Calculated properties

(12-32) RbLi6TaO6 surface (R-3m) by r2SCAN+rVV10 → surface energy σ 1.0 J m-2
Er3GaS6 (Pnnm) by DFT (r2SCAN) → incompressibility 92 GPa
Ge3Se4 (R-3m) by r2SCAN+rVV10 → magnetic moment per atom 0.0 μ_B/atom
(10-1) La7Cu16ZnO32 surface (P1) by DFT (r2SCAN) → surface energy σ 1.3 J m-2
KInSe2 (Fdd2) by r2SCAN+rVV10 → calculated Eg 1.9 eV; vs lab value: KInSe2 (C2/c): band gap = 2.71 eV (film, UV/visible spectroscopy)
(10-11) Mg(CH5N3)6(BH4)2 surface (R-3) by r2SCAN+rVV10 → surface energy σ 0.2 J m-2
corundum-type In2O3 (R-3c) by DFT (r2SCAN) → shear modulus of elasticity 68 GPa, Young's modulus 182 GPa; vs lab value: In2O3 (phase not stated): Young's modulus = 160.03 GPa (film, 298 K, crystallised by plasma bombardment at -800 V bias, on glass, 30 nm indentation depth, nanoindentation)
WTe4Cl6 (C2/c) by r2SCAN+rVV10 → volume per atom 30 Å^3/atom; vs lab value: volume = 29.82 Å³/atom (diffraction)
Ag3CuTa8F48 (P-1) by r2SCAN+D4 → volume per atom 14 Å^3/atom
Ta5Ga3 (I4/mcm) by r2SCAN, for its lowest face → specific surface energy 2.38 J m-2, work function 4.06 eV
LaPt2Si2 (I4/mmm) by DFT (r2SCAN) → density ρ 10.59 g/cm³, cohesive energy of the solid 6.01 eV atom⁻¹, density of states at the Fermi energy 0.547 per eV per atom
trirutile CoTa2O6, ion: Cu, by: interstitial, directions: 1 by a learned potential (on structures that it relaxed and DFT didn't) → lowest barrier to long-range interstitial Cu migration from a machine-learned interatomic potential 0.61 eV
hcp Dy (P6_3/mmc) by DFT (r2SCAN) (remark: 4f levels left out) → calculated Eg 0.0 eV; vs lab value: band gap = 0 eV (a metal, no gap)
Ag8Mg15Al8GeTe32 (I-4) by DFT (r2SCAN) → magnetic moment per atom 0.0 μ_B/atom
Li6Co5(P2O7)4 (P-1) by r2SCAN+U (remark: the magnetic order is undecided) → largest site-resolved magnetic moment 2.61 μB, saturation magnetic polarisation Js 0.07 T, E(lowest non-FM order) − E(FM) -1 meV per magnetic atom
Nb8Mo7AsO32 (Fmm2) by r2SCAN+U → density ρ 5.72 g/cm³, decomposition energy (negative if stable) 28 meV/atom
Ba2FeGe2O7 (P-421m) by DFT (r2SCAN) → degree of elongation of the equilibrium particle shape 1, equilibrium crystal shape (ECS) flatness 1.082, fraction of the Wulff shape covered by the predominant {hkl} family 94 %, Wulff-averaged surface energy 0.59 J m-2, 5 nm particle formation energy -2.225 eV atom⁻¹, Wadell sphericity of the Wulff polyhedron 0.87
Sr3Ga4 (Immm), (001) surface by DFT (r2SCAN) → workfunction 2.5 eV
YSc7Al24N32 (Cmm2) by r2SCANh → calculated band gap in the presence of spin-orbit coupling 3.94 eV, density ρ 3.40 g/cm³, decomposition energy (negative if stable) 224 meV/atom
VO2 (C2) by hybrid DFT (HSE06) → E_form -2.6 eV atom⁻¹; vs lab value: VO2 (monoclinic, P21/c): formation enthalpy = -718 kJ/mol, or -2.48 eV/atom (298 K)
CaTiTeO6 (P312) by hybrid DFT (HSE06) → magnetic moment per atom 0.0 μ_B/atom
half-Heusler ScAuSn by DFT (r2SCAN) → volume per atom 22 Å^3/atom; vs lab value: volume = 22.04 Å³/atom (diffraction)
γ-Y2Si2O7 (P21/c), interstitial H by derived from the study of a defect (r2SCAN, against HSE06's band edges), and from the study of self-trapping (r2SCAN, with the carrier's self-interaction removed) → hole-to-proton replacement energy -1.28 eV
Cu2Al2TeSe3 (C2), neutral Se vacancy by r2SCANh → change in total cell magnetization due to one vacancy 0.00 μB